{"compound": "cubic AgCo₄Pd", "space_group": "F4̄3m", "method": "SevenNet-l3i5 (machine-learned potential)", "remark": "without LO-TO splitting", "top optical phonon [cm-1]": 355}
{"compound": "NiWO4", "space_group": "P2/c", "system": "spins up-up-down-down", "method": "DFT-LDA", "largest spin moment on one atom [μB]": 1.433, "energy relative to the parallel start [meV per Ni atom]": -17.61, "experiment": "NiWO4 (P2/c): ordered moment = 2.25 μB (single crystal, for Ni, single-crystal neutron diffraction)"}